crystal; space group; case; method; remark; result; measured
RuCoNiSi6; I4mm; -; PET-OMat-S (machine-learned potential); -; E_f -0.38 eV atom⁻¹; -
K2NaAsCl6; Fm-3m; at 4 GPa; r2SCAN+D3(BJ); -; hole conductivity effective mass (directional harmonic mean) 1.987 m_e; -
ZrMoSe4; P-6m2; -; DFT-PBEsol; -; theoretical band gap E_g 0.00 eV; -
MgYGaSnN4; Pm; -; DFT (r2SCAN); -; volume per atom 14.2 Å³/atom; -
Bi2InSb3S9; -; sheet; DFT-PBEsol; -; E_f -0.33 eV atom⁻¹; -
B4 ZnO; -; +2% uniaxial strain along [11-20]; Tersoff (force field); without LO-TO splitting; top zone-centre optical mode 700 cm-1; ZnO (P63mc): highest zone-centre phonon 552 cm⁻¹ (the silent B1 mode, at 10 K, by inelastic neutron scattering, on a single crystal)
Zr3TiO8; C222; -1.5% biaxial strain in the (100) plane; MACE-MPA-0 (machine-learned potential); -; volume per atom 14.0 Å³/atom; -
WMoS3Se; P3m1; +3% uniaxial strain along [1-100], other dimensions held; GFN1-xTB (tight binding); -; effective mass of electrons 0.93 m_e; -